Simulation summary

compound	symmetry	system	theory	result	measured
ScAlCO	P63mc	-	MS0	theoretical smallest direct gap 2.806 eV	-
orthorhombic AlGa3PSb3	No. 38	on the lattice of Ga3AlPAs3	hybrid DFT (HSE06)	theoretical smallest direct gap 0.612 eV	-
tetragonal Ag2BeGeSe4	No. 82	-	HISS+SOC	theoretical smallest direct gap 2.219 eV; hole mass (harmonic mean over directions) 0.364 m_e	-
tetragonal AlAsIn2P2	No. 119	-1.6% biaxial strain in the (001) plane	hybrid DFT (HSE06)	theoretical smallest direct gap 1.759 eV	-
tetragonal CaN2SrZn	No. 107	-	N12-SX	theoretical smallest direct gap 1.849 eV	-
tetragonal AsHgLaO	No. 129	-	r2SCAN+rVV10	theoretical smallest direct gap 0.377 eV	-
monoclinic Br2Ge4O2S	No. 12	-	DFT (r2SCAN)	theoretical smallest direct gap 1.360 eV	-
tetragonal Br5IPtTl2	No. 107	-	DD-r2SCANH	theoretical smallest direct gap 2.146 eV	-
Mg3ZnO4	P-6m2	+1.5% biaxial strain in the (0001) plane	DSH	theoretical smallest direct gap 6.010 eV	-
tetragonal strontium aluminum tantalate	No. 87	-	HLE16	theoretical smallest direct gap 3.669 eV	-
CaO2	C2/c	-1.5% biaxial strain in the (001) plane	r2SCANh	theoretical smallest direct gap 4.687 eV	-
orthorhombic CdO4Zn3	No. 38	on the lattice of MgZn3O4	r2SCAN+D3(BJ)	theoretical smallest direct gap 0.770 eV	CdO4Zn3 (alloy, P63mc): band gap = 2.46 eV (film, near-band-edge luminescence)